DFT results

crystal, space group, case, functional, remark, result, lab value
RbC8, P6/mmm, biaxially strained by -1% in the (0001) plane, r2SCAN+D4, -, density of electronic states g(E) within roughly 0.2 eV on either side of the Fermi level 0.224 states/eV per atom, -
MgSiSb2, P3m1, -, r2SCAN+D3(BJ), -, density of electronic states g(E) within roughly 0.2 eV on either side of the Fermi level 0.328 states/eV per atom; mean carrier speed at the Fermi energy 3.376 10⁵ m/s, -
AlBNP, P3m1, -, LDA, -, density of electronic states g(E) within roughly 0.2 eV on either side of the Fermi level 0.132 states/eV per atom, -
fluorite-type Al2Cu, -, biaxially strained by -0.5% in the (111) plane, LDA, -, density of electronic states g(E) within roughly 0.2 eV on either side of the Fermi level 0.270 states/eV per atom; mean carrier speed at the Fermi energy 11.52 10⁵ m/s; elastic strain energy 0.465 meV atom⁻¹; average in-plane stress (tensile positive) -1.105 GPa, -
TbAs, Fm-3m, +0.5% [110] uniaxial strain, r2SCAN, -, density of electronic states g(E) within roughly 0.2 eV on either side of the Fermi level 0.058 states/eV per atom; degree of spin polarisation around E_F 66.25 %; maximum spin magnetic moment on a single atom 5.828 μB; elastic strain energy 0.017 meV atom⁻¹; applied uniaxial stress (σ > 0 for tension) 0.201 GPa, "unstrained TbAs (Fm-3m): ordered moment = 7.7 μB (powder, for Tb, neutron diffraction)"
PtPd3Ge4, Pm, -2% biaxial strain in the (001) plane, MS2, -, density of electronic states g(E) within roughly 0.2 eV on either side of the Fermi level 0.300 states/eV per atom, -
LiRuIn2, Fm-3m, "(110) biaxial strain, ε_∥ = +4.5%, ε_⊥ = 0", PBEsol, -, density of electronic states g(E) within roughly 0.2 eV on either side of the Fermi level 0.540 states/eV per atom; mean carrier speed at the Fermi energy 5.985 10⁵ m/s; elastic strain energy 46.89 meV atom⁻¹; average in-plane stress (tensile positive) 8.929 GPa, -
ordered Ge0.2Sn0.8, R-3m, -, r2SCAN, -, density of electronic states g(E) within roughly 0.2 eV on either side of the Fermi level 0.042 states/eV per atom, -
CaF2-type CoSi2, -, at 4.5 GPa, r2SCAN, -, density of electronic states g(E) within roughly 0.2 eV on either side of the Fermi level 0.313 states/eV per atom; mean carrier speed at the Fermi energy 8.042 10⁵ m/s; melting point 1978 K, "CoSi2 (CaF2 type, Fm-3m) at ambient pressure: melting point = 1326 °C"
MnFe, P4/nmm, +1.5% biaxial strain in the (001) plane, r2SCAN, -, density of electronic states g(E) within roughly 0.2 eV on either side of the Fermi level 0.864 states/eV per atom; mean carrier speed at the Fermi energy 2.385 10⁵ m/s; degree of spin polarisation around E_F 48.27 %; maximum spin magnetic moment on a single atom 2.520 μB, -
SnNiTe2, R-3m, -, r2SCAN, -, density of electronic states g(E) within roughly 0.2 eV on either side of the Fermi level 0.619 states/eV per atom; mean carrier speed at the Fermi energy 7.536 10⁵ m/s, -
ordered Hf0.75Ti0.25B, Cmmm, -, PBE, -, density of electronic states g(E) within roughly 0.2 eV on either side of the Fermi level 0.532 states/eV per atom, -
Ni2InSb, Pmn21, -, LDA, -, density of electronic states g(E) within roughly 0.2 eV on either side of the Fermi level 0.358 states/eV per atom, -
Cu2AgAl2, R-3m, -, LDA, -, density of electronic states g(E) within roughly 0.2 eV on either side of the Fermi level 0.282 states/eV per atom, -
Hf2Ti2CN3, R-3m, +4.5% [0001] uniaxial strain, PBE, -, density of electronic states g(E) within roughly 0.2 eV on either side of the Fermi level 0.357 states/eV per atom; elastic strain energy 26.24 meV atom⁻¹; applied uniaxial stress (σ > 0 for tension) 17.09 GPa, -
FePtPdNi, Pmmm, biaxially strained by -1.5% in the (010) plane, PBE, -, density of electronic states g(E) within roughly 0.2 eV on either side of the Fermi level 0.794 states/eV per atom; mean carrier speed at the Fermi energy 3.371 10⁵ m/s; degree of spin polarisation around E_F -52.78 %; maximum spin magnetic moment on a single atom 3.115 μB, -
Ti2PBr, P-6m2, -, MS2, -, density of electronic states g(E) within roughly 0.2 eV on either side of the Fermi level 0.556 states/eV per atom; mean carrier speed at the Fermi energy 2.427 10⁵ m/s, -
Ta2NbSi6, C222, -, r2SCAN, -, density of electronic states g(E) within roughly 0.2 eV on either side of the Fermi level 0.312 states/eV per atom, -
L10 FePd, -, -, PBEsol, -, density of electronic states g(E) within roughly 0.2 eV on either side of the Fermi level 0.632 states/eV per atom; mean carrier speed at the Fermi energy 4.689 10⁵ m/s; degree of spin polarisation around E_F -57.60 %; maximum spin magnetic moment on a single atom 2.869 μB, "ordered moment = 3.01 μB (for Fe, extrapolated from room temperature to 0 K, by neutron diffraction)"
MoN, P63mc, wurtzite starting geometry, PBEsol, -, density of electronic states g(E) within roughly 0.2 eV on either side of the Fermi level 0.642 states/eV per atom; mean carrier speed at the Fermi energy 3.329 10⁵ m/s; ΔE relative to P63mc 325.6 meV atom⁻¹, -
Ga2SeTe2, -, nanosheet, PBE, -, density of electronic states g(E) within roughly 0.2 eV on either side of the Fermi level 0.379 states/eV per atom, -
B2 ScCd, -, -, PBE, -, density of electronic states g(E) within roughly 0.2 eV on either side of the Fermi level 1.063 states/eV per atom; mean carrier speed at the Fermi energy 3.367 10⁵ m/s; Hill shear modulus 33.28 GPa; aggregate Young's modulus Y (VRH) 85.87 GPa; elastic tensor component C11 87.18 GPa; elastic tensor component C12 58.77 GPa, -
Cd7Pb, P4/mmm, -, MS2, -, density of electronic states g(E) within roughly 0.2 eV on either side of the Fermi level 0.377 states/eV per atom, -
Au, Fm-3m, "+4.5% biaxial strain in the (001) plane, other dimensions held", PBE, -, density of electronic states g(E) within roughly 0.2 eV on either side of the Fermi level 0.308 states/eV per atom; mean carrier speed at the Fermi energy 13.00 10⁵ m/s; elastic strain energy 52.90 meV atom⁻¹; average in-plane stress (tensile positive) 9.194 GPa, -
SnSTe, -, sheet, LDA, -, density of electronic states g(E) within roughly 0.2 eV on either side of the Fermi level 0.585 states/eV per atom, -
MoSi2-type Ti2Zn, -, -, r2SCAN, -, density of electronic states g(E) within roughly 0.2 eV on either side of the Fermi level 0.874 states/eV per atom; mean carrier speed at the Fermi energy 3.018 10⁵ m/s, -
CdSnSe2, P-6m2, -, r2SCAN+rVV10, -, density of electronic states g(E) within roughly 0.2 eV on either side of the Fermi level 0.198 states/eV per atom, -
Al4C2Sn, R3m, -, PBE, -, density of electronic states g(E) within roughly 0.2 eV on either side of the Fermi level 0.232 states/eV per atom, -
Pb2ZnTe3, P-3m1, -, PBE, doubtful, density of electronic states g(E) within roughly 0.2 eV on either side of the Fermi level 0.059 states/eV per atom, -
ordered Hf0.5Ti0.5NbN2, P2/m, -, PBE, -, density of electronic states g(E) within roughly 0.2 eV on either side of the Fermi level 0.419 states/eV per atom, -
NaMg2As2, R-3m, -, optB88-vdW, -, density of electronic states g(E) within roughly 0.2 eV on either side of the Fermi level 0.324 states/eV per atom, -
K2AuAlI6, P4/mmm, at 6 GPa, PBE+D3(BJ), -, density of electronic states g(E) within roughly 0.2 eV on either side of the Fermi level 0.091 states/eV per atom, -